Q: What does PBE+U give for AgZnVF6 (P-31c)?
A: The volume is 13.2 A^3/atom.

Q: What does HSE06 give for LiGaC (P6_3/mmc)?
A: The calculated energy band gap is 1.69 eV.

Q: What does vdW-DF-cx give for TaCo2Ag (P4/mmm) (remark: doubtful)?
A: The density of states within about 0.2 eV of the Fermi energy is 0.160 states/eV per atom.

Task: estimate the PBE+D3(BJ) result for ordered Mo0.75W0.25Se2 (Imm2) (biaxially strained by +1.2% in the (010) plane).
Answer: longest Se bond length in the first coordination shell 2.542 Å and lattice strain Δd/d0 of the (010) planes -0.467 %

Q: What does MACE-MPA-0 (machine-learned potential) give for YAlN2 (P3m1)?
A: The lowest Γ-point phonon frequency excluding acoustic modes (imaginary reported as negative) is 70.23 cm-1.

Q: What does r2SCAN give for Pb2NbSnO6 (P4/mmm) (pressurized to 2.5 GPa)?
A: The density of states within about 0.2 eV of the Fermi energy is 0.339 states/eV per atom.

Q: What does PBEsol give for a sheet of ordered InCl0.5Br0.5 (under an in-plane biaxial strain of +2%)?
A: The electron effective mass m* is 0.30 m0.

Task: estimate the MACE-MPA-0 (machine-learned potential) result for cadmium selenogallate (I-4) (lattice fixed to that of CdGa2S4).
Answer: Voigt–Reuss–Hill shear modulus 18.72 GPa, Hill Young's modulus EH 51.06 GPa, c11 83.72 GPa, c12 47.35 GPa, c13 58.85 GPa and c33 66.59 GPa

Task: estimate the rSCAN result for LaScO3 (P3m1) (remark: doubtful: it includes the strain energy of another functional's geometry).
Answer: E_f -3.66 eV atom⁻¹

Q: What does PBE give for Ti4B3C (Pm) (biaxially strained by +1.6% in the (001) plane)?
A: The unit cell dimension a is 4.610 Å, the length of lattice vector b is 3.032 Å, the c-axis length is 6.019 Å, the calculated density is 4.656 g/cc, the avg. NN distance rNN is 2.059 Å and the minimum first-shell coordination distance d_min of B is 1.777 Å.

Task: estimate the PBE result for Ti3Hf2C2N3 (Imm2) (+1% biaxial strain in the (001) plane).
Answer: density of states within about 0.2 eV of the Fermi energy 0.347 states/eV per atom, energy difference ΔE with respect to the unstrained lattice 3.505 meV per atom and half-trace of the in-plane stress tensor (compression negative) 5.445 GPa

Q: What does r2SCAN give for SnSi3O8 (Immm)?
A: The calculated direct band gap is 4.561 eV.

Q: What does SevenNet-l3i5 (machine-learned potential) give for ordered Mg0.5Zn0.5Se (R3m)?
A: The E_f is -0.97 eV atom⁻¹.

Task: estimate the PBE result for ordered Sn0.5Si0.5O2 (Cmmm).
Answer: calculated energy band gap 1.83 eV

Task: estimate the PBEsol result for Mn3NiO (P4/mmm).
Answer: magnetic moment 1.46 μB per atom

Q: What does r2SCAN give for ordered Sn0.75Ge0.25O2 (Pmmm) (remark: doubtful: it includes the strain energy of another functional's geometry)?
A: The E − E(Immm ordering) is 19.93 meV per atom.

Q: What does r2SCAN give for TaSbO5 (I4mm) (remark: without LO-TO splitting)?
A: The highest Γ-point phonon frequency is 1021 cm-1.

Task: estimate the GW (G0W0@PBE) result for t-hafnium dioxide.
Answer: calculated energy band gap 6.31 eV
Experimentally, HfO2 (monoclinic, P21/c) has a band gap of 5.7 eV.

Task: estimate the r2SCAN result for FeVO3 (R3c).
Answer: magnetic moment 0.60 μB per atom
In the lab, FeVO3 (phase not stated) shows a saturation moment per atom of 0.03 μB (4.2 K, at 11 kG, weak net moment, vibrating coil magnetometer).

Task: estimate the PBE+U result for SrGd2AlP3 (Cmce).
Answer: volume 23.7 A^3/atom

Task: estimate the PBEsol result for CuPt-ordered Ga2PAs (R3m).
Answer: calculated direct band gap 0.825 eV
Measurements on GaP0.5As0.5 (alloy, F-43m) find a smallest direct gap of 2.04 eV (polycrystal, 1e+17 carriers per cm³, 300 K, electroreflectance).

Task: estimate the HSE06@PBE result for β-quartz germanium oxide.
Answer: calculated direct band gap 5.161 eV
As measured, GeO2 (rutile, P42/mnm) has a band gap of 4.68 eV (10 K, optical absorption).

Q: What does PBEsol give for GeSc2Se2Te2 (Imm2)?
A: The volume is 25.4 A^3/atom.

Task: estimate the vdW-DF-C09 result for hcp titanium (biaxially strained by -0.8% in the (0001) plane).
Answer: calculated energy band gap 0.00 eV
Experiment gives unstrained Ti (P63/mmc) a band gap of 0 eV (a metal, no gap).

Task: estimate the PBEsol result for LaAuAl (P6_3/mmc) (remark: doubtful: it includes the strain energy of another functional's geometry).
Answer: E_f -0.68 eV atom⁻¹

Q: What does LDA give for CrMnV2O8 (C2/m) (biaxially strained by -1% in the (001) plane)?
A: The magnetic moment is 0.57 μB per atom.

Q: What does WC give for lithium niobite (LiNbO2) ((0001) biaxial strain, ε∥ = +1%, ε⊥ = 0) (remark: without LO-TO splitting)?
A: The highest Γ-point phonon frequency is 686 cm-1.

Task: estimate the LDA result for CdSnO2 (P4mm).
Answer: E_f -1.06 eV atom⁻¹

Task: estimate the PBEsol result for niobium monophosphide (I4_1md) (biaxially strained by +1.5% in the (001) plane).
Answer: unit cell dimension a 3.369 Å, c-axis length 11.13 Å, calculated density 6.514 g/cc, avg. NN distance rNN 2.526 Å, minimum first-shell coordination distance d_min of P 2.526 Å and longest P bond length in the first coordination shell 2.547 Å
In the lab, unstrained NbP (NbP type, room-temperature phase, I41md) shows a = 3.325, c = 11.38 Å. In the lab, unstrained NbP (β, I41md) shows a density of 6.48 g/cm³.

Task: estimate the r2SCAN result for ordered PdSn0.5Ge0.5 (Pmn2_1).
Answer: longest Sn bond length in the first coordination shell 3.136 Å

Q: What does SevenNet-0 (machine-learned potential) give for LaSc2FeO6 (R32) (remark: without LO-TO splitting)?
A: The highest Γ-point phonon frequency is 664 cm-1.

Q: What does PBEsol give for Pb2HfNbO6 (I4mm)?
A: The calculated density is 9.490 g/cc, the avg. NN distance rNN is 2.133 Å, the unit cell dimension a is 5.789 Å, the c-axis length is 8.163 Å and the average of the 6 shortest interatomic distances from the Nb site is 2.010 Å.